{"compound": "Cu3Au-type PdCu3", "method": "DFT (PBEsol)", "mean atomic volume [Å³ per atom]": 12.2, "expt.": "volume 12.56 Å³/atom (diffraction)"}
{"compound": "ordered Ta0.5Nb0.5C", "space_group": "P4/mmm", "method": "DFT (PBEsol)", "mean atomic volume [Å³ per atom]": 11.0}
{"compound": "Pb2SnSTe2", "space_group": "P-3m1", "method": "PET-OMAD-S (machine-learned potential)", "mean atomic volume [Å³ per atom]": 30.0}
{"compound": "rock-salt SrSe", "method": "optB88-vdW", "mean atomic volume [Å³ per atom]": 30.7, "expt.": "volume 30.23 Å³/atom (diffraction)"}
{"compound": "AlB2-type TiB2", "space_group": "P6/mmm", "system": "at 7.5 GPa", "method": "DFT-LDA", "mean atomic volume [Å³ per atom]": 7.9, "expt.": "TiB2 (P6/mmm) at ambient pressure: volume 8.59 Å³/atom (diffraction)"}
{"compound": "diamond cubic Si", "space_group": "Fd-3m", "system": "at 6 GPa", "method": "PET-MAD-S 1.6 (machine-learned potential)", "mean atomic volume [Å³ per atom]": 19.0, "expt.": "Si (Fd-3m) at ambient pressure: volume 20.02 Å³/atom (300 K, diffraction)"}
{"compound": "CsCl-type RhAl", "system": "at 3 GPa", "method": "PET-OMAD-S (machine-learned potential)", "mean atomic volume [Å³ per atom]": 12.9}
{"compound": "CsCl-type AuY", "method": "PET-OMat-S (machine-learned potential)", "mean atomic volume [Å³ per atom]": 23.4, "expt.": "volume 22.54 Å³/atom (diffraction)"}
{"compound": "NaCl-type LaAs", "method": "MACE-MPA-0 (machine-learned potential)", "mean atomic volume [Å³ per atom]": 29.8, "expt.": "volume 28.72 Å³/atom (diffraction)"}
{"compound": "Nb", "space_group": "Im-3m", "system": "+1.5% biaxial strain in the (001) plane", "method": "EAM (force field)", "mean atomic volume [Å³ per atom]": 18.4, "expt.": "unstrained Nb (Im-3m): volume 17.98 Å³/atom (diffraction)"}
{"compound": "cubic ZnSe", "system": "-1% uniaxial strain along [111]", "method": "DFT (PBEsol)", "mean atomic volume [Å³ per atom]": 22.2, "expt.": "unstrained ZnSe (F-43m): volume 22.55 Å³/atom (diffraction)"}
{"compound": "antifluorite Na2Se", "space_group": "Fm-3m", "system": "at 1 GPa", "method": "MACE-MPA-0 (machine-learned potential)", "mean atomic volume [Å³ per atom]": 25.9, "expt.": "Na2Se (Fm-3m) at ambient pressure: volume 26.31 Å³/atom (diffraction)"}
{"compound": "diamond (C)", "system": "+1% biaxial strain in the (001) plane", "method": "GFN1-xTB (tight binding)", "mean atomic volume [Å³ per atom]": 5.7, "expt.": "unstrained C (Fd-3m): volume 5.67 Å³/atom (323 K, diffraction)"}
{"compound": "BP", "space_group": "P63/mmc", "method": "WC", "mean atomic volume [Å³ per atom]": 10.2, "expt.": "BP (F-43m): volume 11.68 Å³/atom (diffraction)"}
{"compound": "ordered In0.5Sc0.5N", "space_group": "P3m1", "method": "DFT-LDA", "mean atomic volume [Å³ per atom]": 14.2}
{"compound": "CdIn2S4", "space_group": "Fd-3m", "method": "PET-MAD-S 1.6 (machine-learned potential)", "mean atomic volume [Å³ per atom]": 23.2, "expt.": "volume 22.48 Å³/atom (diffraction)"}
{"compound": "zinc-blende CdS", "system": "-2.4% biaxial strain in the (001) plane", "method": "DFT (PBEsol)", "mean atomic volume [Å³ per atom]": 24.5, "expt.": "unstrained CdS (F-43m): volume 24.81 Å³/atom (diffraction)"}
{"compound": "ZrPtGe", "space_group": "F-43m", "system": "-3% uniaxial strain along [110]", "method": "SevenNet-l3i5 (machine-learned potential)", "mean atomic volume [Å³ per atom]": 19.8, "expt.": "unstrained ZrPtGe (Pnma): volume 16.91 Å³/atom (295 K, diffraction)"}
{"compound": "Cs4I3Cl", "space_group": "Im-3m", "method": "DFT-LDA", "mean atomic volume [Å³ per atom]": 40.3}
{"compound": "AlB2-type HfB2", "space_group": "P6/mmm", "method": "PET-OMAD-S (machine-learned potential)", "mean atomic volume [Å³ per atom]": 9.8, "expt.": "volume 9.90 Å³/atom (diffraction)"}
{"compound": "ordered Ga0.5Al0.5As", "space_group": "P3m1", "method": "DFT (PBEsol)", "mean atomic volume [Å³ per atom]": 23.0}
{"compound": "monteponite (CdO)", "method": "TPSS", "mean atomic volume [Å³ per atom]": 13.3, "expt.": "volume 12.94 Å³/atom (diffraction)"}
{"compound": "breithauptite (NiSb)", "space_group": "P63/mmc", "method": "AM05", "mean atomic volume [Å³ per atom]": 16.9, "expt.": "volume 17.22 Å³/atom (diffraction)"}
{"compound": "NaCaAs", "space_group": "P4/nmm", "method": "PET-OMAD-S+D3(BJ) (machine-learned potential)", "mean atomic volume [Å³ per atom]": 27.4}